Hf2SeTe3 (P3m1) by rVV10 → density of states within about 0.2 eV of the Fermi energy 0.224 states/eV per atom, isotropic shear modulus μ (Hill approximation) 15.32 GPa, Hill-averaged Young's modulus 39.86 GPa, C11 88.78 GPa, C12 32.15 GPa, C13 12.63 GPa
Zr2SeTe3 (P-3m1), P-3m1 order with 5% unlike pairs by LDA → density of states within about 0.4 eV of the Fermi energy 0.477 states/eV per atom
FeMg3Si2O8 (Pmc2_1) by r2SCAN → unit-cell parameter a 6.016 Å, unit cell dimension b 4.750 Å, c-axis length 10.23 Å, volumetric mass density 3.554 g/cc, ⟨dNN⟩ 1.754 Å, shortest Mg–X distance (X in the first shell) 2.049 Å
ReMo3S4Se4 (P3m1), at 1 GPa by PBE+D3(BJ) → density of states within about 0.4 eV of the Fermi energy 0.252 states/eV per atom, largest on-site spin moment 0.001 μB
α-GeTe (R3m) by AM05 → volume 26.4 Å³/atom [measured: GeTe (Fm-3m): volume 26.81 Å³/atom (diffraction)]
antiperovskite Fe3RhN (Pm-3m), -1% biaxial strain in the (001) plane by PBE → total magnetic moment per atom 1.80 μB/atom [measured: unstrained Fe3RhN (Pm-3m): net moment 1.66 μB/atom (from the saturation magnetisation)]
Cu2ZnSnSe4 (I-42m), +1.5% biaxial strain in the (100) plane, other dimensions held by PBEsol → total energy per atom referenced to zero strain 4.163 meV per atom, average in-plane stress (tensile positive) 1.987 GPa
Al4ZnMgO8 (F-43m) by PBE → electron effective mass m* 0.35 m₀
PtLaSb (F-43m) by PET-OMat-S (machine-learned potential) → formation energy from the elements -1.16 eV/atom
TiSiC2 (P6_3mc) by LAK (remark: doubtful) → hole effective mass (harmonic mean over directions) 1.748 m₀
MoWS4 (P-3m1), +1% biaxial strain in the (0001) plane by GFN1-xTB (tight binding) (remark: doubtful: it relaxed to a cell whose proportions differ from the given one's by over 8%) → total energy per atom referenced to zero strain 2.278 meV per atom, average in-plane stress (tensile positive) 2.064 GPa
Zn5Cd3S8 (P3m1) by r2SCAN+D4 (remark: doubtful: it includes the strain energy of another functional's geometry) → formation energy from the elements -0.92 eV/atom
La4Zr3O12 (R-3) by PBE → electron effective mass m* 1.71 m₀
AgCuCs6O2 (P-6m2), -1.5% biaxial strain in the (0001) plane by r2SCAN → volume 39.1 Å³/atom
zincblende SiSn by LDA (VWN) → calculated minimum direct band gap 0.397 eV
Zn2SiO4 (I-42d) by PBEsol → unit-cell parameter a 7.033 Å, c-axis length 6.437 Å, volumetric mass density 4.648 g/cc, ⟨dNN⟩ 1.737 Å [measured: a = 7.007, c = 6.464 Å (diffraction structure refinement); Zn2SiO4 (willemite, R-3): density 4.17 g/cm³ (X-ray density from cell)]